Calculated properties

GaAl3O6 [R-3] / GGA-PBEsol / polycrystalline shear modulus in the Voigt-Reuss-Hill approximation: 118.1 GPa / VRH Young's modulus: 294.1 GPa / single-crystal elastic constant C11: 427.9 GPa / single-crystal elastic constant C12: 137.1 GPa / single-crystal elastic constant C13: 77.10 GPa
FeIr3 [Pm-3m] / optB88-vdW (remark: not the ground state) / atomic volume: 14.1 Å^3/atom
Nb2O5 [Pmm2], +4.5% biaxial strain in the (001) plane, other dimensions held / HSE06@PBE / computed lowest direct band-gap energy E_dir: 3.636 eV; vs experimental value: unstrained Nb2O5 (orthorhombic, Pbam): band gap = 3.5 eV
NbRu2 [P6422], at 4.5 GPa / MACE-MPA-0 (machine-learned potential) / atomic volume: 15.1 Å^3/atom
SiSn [Pm] / GGA-PBE (remark: doubtful) / D(E) averaged from about 0.2 eV below to about 0.2 eV above EF: 0.072 states/eV per atom
Nb2Ge3C5 [R3m] / PET-OMAD-S (machine-learned potential) / E_f: 0.39 eV/atom
Fe2Co2Ni3 [I4mm] / GGA-PBE / D(E) averaged from about 0.2 eV below to about 0.2 eV above EF: 1.000 states/eV per atom / degree of spin polarisation around EF: -63.16 % / max. atomic spin moment ms: 2.554 μ_B
lutetium tantalate (LuTaO4) [P-4m2], at 2.5 GPa / MACE-MPA-0 (machine-learned potential) / atomic volume: 11.0 Å^3/atom; vs experimental value: LuTaO4 (P2/c) at ambient pressure: volume = 11.92 Å³/atom (diffraction)
Ga2AlAs3 [P-4m2] / GGA-PBEsol / atomic volume: 23.0 Å^3/atom
TaNb4N5 [Amm2], +0.75% biaxial strain in the (001) plane / r2SCAN meta-GGA / D(E) averaged from about 0.2 eV below to about 0.2 eV above EF: 0.065 states/eV per atom / ΔE vs. the undeformed cell: 2.839 meV/atom / direction-averaged in-plane stress σip (positive for tension): 5.560 GPa
HfTiV2O8 [C222], -1.5% biaxial strain in the (010) plane, other dimensions held / GGA-PBEsol / D(E) averaged from about 0.4 eV below to about 0.4 eV above EF: 0.415 states/eV per atom / degree of spin polarisation around EF: 86.94 % / max. atomic spin moment ms: 0.933 μ_B / ΔE vs. the undeformed cell: 9.381 meV/atom / direction-averaged in-plane stress σip (positive for tension): -8.528 GPa
SnSe, sheet, on the lattice of GeSe / PET-OMat-S (machine-learned potential) / softest optical mode frequency at q = 0 (negative if unstable): 26.42 cm^-1
PtPdZn2 [Pmmm], -1% biaxial strain in the (001) plane / GGA-PBEsol / density of states at the Fermi level: 0.197 states/eV per atom / mean Fermi speed: 11.22 10⁵ m/s / ΔE vs. the undeformed cell: 2.828 meV/atom / direction-averaged in-plane stress σip (positive for tension): -3.103 GPa
SnGe2S2O4 [P1] / SCAN / computed lowest direct band-gap energy E_dir: 2.223 eV
L10 iron platinum, +1.5% biaxial strain in the (001) plane / LDA (VWN) / D(E) averaged from about 0.2 eV below to about 0.2 eV above EF: 0.710 states/eV per atom / mean Fermi speed: 4.726 10⁵ m/s / degree of spin polarisation around EF: -35.72 % / max. atomic spin moment ms: 2.864 μ_B; vs experimental value: FePt (P4/mmm): ordered moment = 2.8 μB (for Fe, by neutron diffraction, on a bulk sample)
tetragonal strontium titanate, +0.75% biaxial strain in the (001) plane / GGA-PBEsol / atomic volume: 11.9 Å^3/atom; vs experimental value: unstrained SrTiO3 (I4/mcm): volume = 11.84 Å³/atom (diffraction)